We ran MACE-MPA-0 (machine-learned potential) on ordered PbSe₀.₂Te₀.₈(11-20) (space group No. 166) (6.8 Å thick film) and found that its surface energy is 0.37 J/m2.

We ran PBEsol on the (11-20) surface of wurtzite SnC (space group P63mc) (7.1 Å film, hydrogen-capped) and found that its electron affinity is 2.20 eV.

In experiments on AlF3 (R-3c), a = 4.931, c = 12.446 Å (diffraction). We ran PBE on α-AlF₃ (space group No. 167) and found that its lattice constant a is 5.053 Å and its lattice constant c is 12.61 Å.

When a (100)-oriented film of Fe₃C (thickness ≈ 8 Å, Co substituted for the outermost Fe) is calculated with PBE, the work function is 4.30 eV.

We ran PBE on hexagonal MoP and found that its density of states within about 0.2 eV of the Fermi level is 0.379 states/eV per atom and its mean Fermi velocity is 6.332 10⁵ m/s.

We ran PBEsol on ordered Cs₀.₅Rb₀.₅O (space group No. 44) and found that its lattice constant a is 4.211 Å, its lattice constant b is 6.192 Å and its lattice constant c is 7.226 Å.

When La₃LuO₄Cl₄ (space group No. 107) is calculated with r2SCAN (remark: doubtful: it includes the strain energy of another functional's geometry), the formation energy is -3.48 eV/atom.

We ran r2SCAN on CoAuIn₄(11-20) (space group No. 166) (9.1 Å thick film) and found that its work function is 4.31 eV.

When a neutral As vacancy (V_As) (next to 2 Al and 2 In) in In₃Al₃As₅Sb (space group No. 8) (36 atoms per supercell) is calculated with PBE, the mean outward shift of the defect site's first shell of neighbours is -0.153 Å and the largest shift of a host atom is 0.546 Å.

When O3-KCrS₂(11-20) (5.4 Å thick film) is calculated with PBEsol, the work function is 3.17 eV.

We ran PET-OMAD-S (machine-learned potential) on W-site vanadium (site 1 of 3) in ordered W₀.₇₅Mo₀.₂₅O₃ (space group No. 75) (1/6 substitution) and found that its substitution energy is 1.58 eV.

When ZnAg₃ (space group No. 44) is calculated with PBEsol, the density of states within about 0.4 eV of the Fermi level is 0.258 states/eV per atom, the Drude plasma energy (mean over directions) is 7.717 eV and the resistivity times mean free path, ρλ (mean over directions) is 10.34 10⁻¹⁶ Ω m².

When Li substituting for Zn in CdZnTe2 (space group P3m1) (1 in 9) is calculated with PBE, the lattice constant a is 4.512 Å, the lattice constant c is 7.456 Å, the mean distance from the doped site to its 4 nearest neighbours is 2.768 Å and the change in volume per atom is -0.066 %.

Measurements on bulk NiSi (Pnma) find a band gap of 0 eV (metallic, no gap). We ran WC on NiSi(100) (space group No. 59) (10.4 Å thick film) and found that its calculated band gap is 0.00 eV.

We ran r2SCAN on neutral interstitial C (Cᵢ) in Fe₃CoB₄ (space group No. 38) (24 atoms per supercell) (remark: doubtful) and found that its density of states within about 0.4 eV of the Fermi level is 0.460 states/eV per atom, its spin polarisation near the Fermi level is -10.63 %, its net spin moment of the cell is 6.997 μB and its largest spin moment on one atom is 1.374 μB.

When a two-dimensional (2D) nanosheet of MoS₂ is calculated with LDA, the electron affinity is 4.31 eV.

We ran r2SCAN on Bi₂NbVO₈(100) (space group No. 119) (7.4 Å thick film) and found that its electron affinity is 4.07 eV.

Experimentally, NbC (Fm-3m) has a mean surface energy of 2.35 J/m². We ran r2SCAN on the (110) surface of NbC (space group F-43m) (8.5 Å film) (remark: doubtful: it includes the strain energy of another functional's geometry) and found that its surface energy is 2.11 J/m2.

We ran LAK on Al₃As₂Bi(100) (space group No. 119) (10.4 Å thick film) and found that its ionization potential is 4.67 eV.

We ran PBEsol on ordered Ga₀.₅Al₀.₅BN₂(010) (space group No. 8) (4.2 Å thick film) and found that its mean distance to the nearest neighbour is 1.573 Å, its distance between the film's outermost nuclei is 3.081 Å and its shortest distance between two atoms is 1.443 Å.

When Nb₂CTe(100) (space group No. 44) (8.0 Å thick film) is calculated with PBEsol, the calculated band gap is 0.00 eV.

When a (0001)-oriented film of Y (≈11-Å-thick layer) is calculated with PBE, the density of states within about 0.2 eV of the Fermi level is 2.459 states/eV per atom.

We ran r2SCAN on LaAsTe(010) (space group No. 62) (6.2 Å thick film) and found that its surface energy is 1.01 J/m2.

When Si-site B (B_Si) in PbSiGe₂ (space group No. 115) (1/8 substitution) is calculated with PBEsol (remark: doubtful), the density of states within about 0.4 eV of the Fermi level is 0.172 states/eV per atom.